Computed values

rhombohedral Tl2O3 in R-3 / HSE06 / calculated least direct gap 0.21 eV [lab value: Tl2O3 (avicennite, Ia-3): band gap 1.6 eV]
tetragonal SnGe2Si in I-42d / r²SCAN / calculated least direct gap 0.78 eV
orthorhombic CaPt3O6 in Cmmm / HSE06 / calculated least direct gap 1.11 eV
orthorhombic YInTiO5 in Cmc21 / r²SCAN / calculated least direct gap 2.97 eV
monoclinic Hf2SiO6 in C2/c / r²SCAN / calculated least direct gap 4.65 eV
Ti3TcO8 in C222 / HSE06 / calculated least direct gap 2.41 eV
orthorhombic Er2Al3N5 in Cmc21, no spin / r²SCAN (remark: 4f levels left out) / calculated least direct gap 2.14 eV
LaScHfO5 in Pnnm / r²SCAN / calculated least direct gap 3.87 eV
rhombohedral Na3HfRuO6 in R-3c / HSE06 / calculated least direct gap 2.60 eV
triclinic Ag2CuO(SeO3) in P-1 / r2SCAN+rVV10 / calculated least direct gap 0.26 eV
InPaO4 in Pbcn / HSE06 / calculated least direct gap 4.88 eV
cubic La2Re3O9 in I23 / HSE06 / calculated least direct gap 2.00 eV / density 8.78 g/cm³ / energy above competing phases 28 meV/atom
orthorhombic CuBS2 in Pmc21 / r²SCAN / calculated least direct gap 1.68 eV [lab value: CuBS2 (I-42d): optical gap 3.61 eV (at an unstated temperature, by diffuse reflectance, on a powder)]
tetragonal KMn4GaSe2 in P4/mmm / HSE06 / calculated least direct gap 0.62 eV
triclinic GaZr2MoN5 in P1 / r²SCAN / calculated least direct gap 1.06 eV
K4(S2)(CO3) in Amm2 / HSE06 / calculated least direct gap 3.25 eV
Al2WO6 in Pbcn / HSE06 / calculated least direct gap 4.06 eV / calculated band gap with spin-orbit coupling 3.97 eV
tetragonal Cu2ZnO4 in I41/a / HSE06 / calculated least direct gap 2.05 eV
MoPO4 in Imma / r2SCAN+U / calculated least direct gap 3.72 eV
monoclinic K3BI6 in C2/m / HSE06 / calculated least direct gap 3.05 eV
orthorhombic CaTi2O4 in Pnma / r2SCAN+U / calculated least direct gap 1.43 eV
ZrP2S6 in C2/m / HSE06 / calculated least direct gap 1.76 eV
VO2 in Cmcm / HSE06 / calculated least direct gap 2.37 eV / density 3.86 g/cm³ / energy above competing phases 12 meV/atom [lab value: VO2 (monoclinic, P21/c): density 4.65 g/cm³ (X-ray density)]
cubic BAs in F-43m / HSE06 / calculated least direct gap 4.11 eV [lab value: smallest direct gap 4.12 eV (zinc blende, 300 K, spectroscopic ellipsometry)]
vacancy-ordered double perovskite Cs2SnCl6 / HSE06 / calculated least direct gap 4.03 eV [lab value: band gap 3.9 eV (vacancy-ordered double perovskite)]
hexagonal BaSrTc2O6 in P63/mmc / HSE06 / calculated least direct gap 3.04 eV / density 6.42 g/cm³ / energy above competing phases 52 meV/atom
monoclinic CaMnGeO5 in C2/c / HSE06 / calculated least direct gap 3.22 eV
tetragonal LiAlSnSe4 in I-4 / HSEsol / calculated least direct gap 2.90 eV / calculated band gap with spin-orbit coupling 2.74 eV / density 4.30 g/cm³ / energy above competing phases 21 meV/atom
hexagonal KCr2OsO6 in P6322 / r2SCAN+U / calculated least direct gap 1.62 eV
monoclinic Ti2TaVN6 in C2/m / r²SCAN / calculated least direct gap 1.27 eV
CdHf2O5 in Cc / HSE06 / calculated least direct gap 4.95 eV / calculated band gap with spin-orbit coupling 4.94 eV
GaSnTaO6 in P-1 / r2SCAN+rVV10 / calculated least direct gap 2.77 eV